Computed values

With HSE12s, we obtain for a 2D form of MgCl2 an E_vac − E_CBM of 1.7 eV.
With r2SCAN meta-GGA, we obtain for orthorhombic SrCaSc4O8 (Amm2) (in the unit cell of SrCaY4O8) an electron band mass of 1.01 mₑ.
Calculations on orthorhombic SnClI (Pnma) with rVV10 yield a V/N of 32 Å³ per atom.
With mBEEF, we obtain for cubic FeTl12 (Im-3) (remark: doubtful: it includes the strain energy of another functional's geometry) a formation energy from the elements of 0.1 eV atom⁻¹.
Calculations on orthorhombic Zr2Mo2CN3 (Imm2) (+0.5% [010] uniaxial strain) with r2SCAN meta-GGA yield a unit-cell parameter a of 3.017 Å, a b-axis length of 11.59 Å, a unit cell dimension c of 5.245 Å, a volumetric mass density of 7.760 g/cm³, a mean NN distance of 2.194 Å and a shortest C–neighbor distance in the first coordination shell of 2.121 Å.
Calculations on tetragonal Fe3Co4Sn (P4/mmm) with TM yield a magnetization M of 1.9 μ_B/atom.
Calculations on orthorhombic KTlCdSiS4 (I222) with PET-OMat-S+D3(BJ) (machine-learned potential) yield a formation energy from the elements of -0.9 eV atom⁻¹.
With r2SCAN meta-GGA, we obtain for tetragonal CrPt4AuP (P4/mmm) (in the unit cell of CrPt4CoP) a calculated electronic band gap of 0.0 eV.
With r2SCAN meta-GGA, we obtain for tetragonal Ni3P (I-4) (+2.4% [001] uniaxial strain) a strain averaged over the two transverse directions of -0.880 %.
Calculations on tetragonal CsK3S2 (P-4m2) with r2SCAN meta-GGA yield a bulk elastic modulus of 19 GPa.
Calculations on cubic CsTlCl3 (Pm-3m) with DFT (PBEsol) yield a D(E) averaged from about 0.2 eV below to about 0.2 eV above EF of 0.199 states/eV per atom.
With DFT (PBEsol), we obtain for monoclinic CoNi5 (P2/m) (+0.5% biaxial strain parallel to (100)) a longest Co bond length in the first coordination shell of 2.455 Å and a relative change in the (100) interplanar spacing of -0.372 %.
Calculations on trigonal Ca3Fe2PbO9 (P-3m1) with HSE06 hybrid DFT yield a calculated electronic band gap of 0.0 eV.
Calculations on rhombohedral CuIn2PtO6 (R3) with MACE-MPA-0 (machine-learned potential) yield an elastic stiffness c44 of 31.59 GPa, a ν_VRH of 0.384, a speed of sound (longitudinal, polycrystalline) of 4.914 km s⁻¹, an isotropic aggregate VS of 2.133 km s⁻¹ and an elastic-constant Debye temperature TD of 313.1 K.
Calculations on cubic HfC12 (Fm-3m) with r2SCAN meta-GGA yield a calculated electronic band gap of 0.0 eV.
Calculations on ZnAl2SnO6 (R3) with DD-r²SCANH yield a strong-absorption onset (α = 10 μm⁻¹) of 6.759 eV, a reflectance at 589 nm of 7.704 %, a RI at 589 nm of 1.768, an extinction coefficient at 589 nm of 0.000, a RI at 193 nm of 2.077 and an extinction coefficient at 193 nm of 0.067.
Calculations on monoclinic BeP2 (P2_1/c) (under 5 GPa) with TASK yield a calculated electronic band gap of 1.3 eV.
Calculations on orthorhombic FePt5 (Cmmm) with PBEsol+DMFT yield a highest long-lived on-site d-electron moment in the paramagnetic (PM) phase of 2.903 Bohr magnetons and a largest instantaneous d-electron local moment of 3.046 Bohr magnetons.
With PET-MAD-S 1.6 (machine-learned potential), we obtain for monoclinic K2SiS3 (C2/m) a formation energy from the elements of -1.3 eV atom⁻¹.
With PET-OMat-S (machine-learned potential), we obtain for KYZnCl6 (P312) a lowest ω_opt(Γ) (< 0 if imaginary) of 50.62 cm-1.
With r2SCAN meta-GGA, we obtain for pyrochlore Lu2Pt2O7 ((111) plane strained biaxially by -3.6%, remaining dimensions unchanged) an electron band mass of 1.13 mₑ.
With HSE06+D3(BJ), we obtain for monoclinic TiAsTe4 (P2/m) (remark: doubtful: it includes the strain energy of another functional's geometry) a formation energy from the elements of -0.3 eV atom⁻¹.
Calculations on MnBi2FeO6 (R-3) with vdW-DF-C09 yield a V/N of 12 Å³ per atom.
Calculations on MgZn3O4 (Pmc21) (+4.5% shear strain between [010] and [001]) with DFT (PBEsol) yield a calculated direct gap Eg,dir of 1.202 eV. When Mg0.25Zn0.75O (alloy, wurtzite, P63mc) is measured, the band gap is 3.8 eV (film, 300 K, optical absorption).
With MACE-MPA-0 (machine-learned potential), we obtain for orthorhombic Co2Ni2Cu3 (Imm2) a lowest ω_opt(Γ) (< 0 if imaginary) of 72.33 cm-1.
Calculations on γ′-TaCo3 (+1.5% shear deformation between [001] and [110]) with WC+SOC yield a D(E) averaged from about 0.2 eV below to about 0.2 eV above EF of 0.977 states/eV per atom and an average Fermi velocity of 2.519 10⁵ m/s.
With DFT (PBEsol), we obtain for BaCu2O2 (I41/amd) an electron band mass of 0.33 mₑ.
Calculations on orthorhombic Pb2ScTaO6 (Pmm2) with DFT (PBEsol) yield a calculated electronic band gap of 2.4 eV.
Calculations on orthorhombic FeNbGe2 (Pmmn) (moments aligned in the same direction) with OFR2 yield a maximum site-projected spin moment of 2.572 Bohr magnetons.
With r²SCAN+D3(BJ), we obtain for triclinic C4H5N3O2 (P1) (under 4 GPa) a V/N of 8 Å³ per atom. Measurements on C4H5N3O2 (P1) at ambient pressure find a volume of 9.69 Å³/atom (105 K, diffraction).
Calculations on trigonal Ba3FeTa2O9 (P-3m1) (+3% biaxial strain parallel to (0001)) with DFT (PBEsol) yield a V/N of 14 Å³ per atom.
Calculations on tetragonal Ag2MnSiS4 (I-42m) (up-up-down spin configuration) with B3LYP yield a magnetization M of 0.2 μ_B/atom.